## antiferrodistortive O3SrTi, sodium atom occupying a strontium lattice site (Na(Sr)), 1 out of 8
HSE06 results
calculated largest energy gap near the Fermi level: 3.161 eV
calculated HOMO-LUMO energy gap ΔEHL: 0.000 eV
maximum spin magnetic moment on a single atom: 0.060 μ_B
experiment: undoped O3SrTi (perovskite, I4/mcm): band gap 3.22 eV (single crystal, 8 K, photoluminescence)

## Mg2Cd3SSe4 (space group Cm), neutral Mg vacancy (next to 3 S and 1 Se), 30-atom cell
TASK results
remark: doubtful: the moment doesn't fit the electron count, so bands are partly filled on this k-mesh
calculated largest energy gap near the Fermi level: 2.681 eV
calculated HOMO-LUMO energy gap ΔEHL: 0.000 eV

## Nb2O7Sr2 (space group C2/m, monoclinic), neutral strontium-site vacancy (V(Sr)), 33-atom simulation cell
r2SCAN+D3(BJ) results
calculated largest energy gap near the Fermi level: 3.239 eV
calculated HOMO-LUMO energy gap ΔEHL: 0.971 eV
experiment: undoped Nb2O7Sr2 (layered perovskite, Cmc21): band gap 3.9 eV

## SrTl2O2 (space group R-3m)
LDA results
calculated largest energy gap near the Fermi level: 1.522 eV
calculated HOMO-LUMO energy gap ΔEHL: 1.522 eV

## La3LuO9Y2 (space group P3m1, trigonal), neutral oxygen-site vacancy (V(O)) (next to 4 La), 45-atom simulation cell
r2SCAN+D3(BJ)-ATM results
calculated largest energy gap near the Fermi level: 3.155 eV
calculated HOMO-LUMO energy gap ΔEHL: 0.607 eV

## BaO6RhTa (space group P312, trigonal), chlorine atom occupying an oxygen lattice site (Cl(O)), 16.7% Cl substitution
HSE06 results
remark: doubtful
calculated largest energy gap near the Fermi level: 1.766 eV

## keatite (SiO2) (space group P43212), Pd substituting for Si (site 1 of 2), 1 in 12
HSE06 results
calculated largest energy gap near the Fermi level: 2.590 eV
calculated HOMO-LUMO energy gap ΔEHL: 2.034 eV
net magnetic moment of the simulation cell (spin only): 2 μ_B
maximum spin magnetic moment on a single atom: 0.768 μ_B
experiment: undoped SiO2 (phase not stated): band gap 9.0 eV (300 K)

## Ge2N2O (space group Cm, monoclinic), cadmium atom occupying a germanium lattice site (Cd(Ge)), 1 out of 12
HISS results
remark: doubtful
calculated largest energy gap near the Fermi level: 2.428 eV

## LiScRhSb (space group F-43m), neutral Rh-on-Li antisite, 64-atom cell
N12-SX results
remark: doubtful
calculated largest energy gap near the Fermi level: 0.814 eV
calculated HOMO-LUMO energy gap ΔEHL: 0.814 eV

## Au3NbTe4 (space group P-43m, cubic), selenium atom occupying a tellurium lattice site (Se(Te)), 1 out of 16
LDA results
calculated largest energy gap near the Fermi level: 0.951 eV
calculated HOMO-LUMO energy gap ΔEHL: 0.951 eV

## K2Pb2Ge2O7 (space group P-3)
HISS results
calculated largest energy gap near the Fermi level: 4.614 eV
calculated HOMO-LUMO energy gap ΔEHL: 4.614 eV

## Cu2HfBr6 (space group R-3)
HSE06+D3(BJ) results
calculated largest energy gap near the Fermi level: 2.879 eV
calculated HOMO-LUMO energy gap ΔEHL: 2.879 eV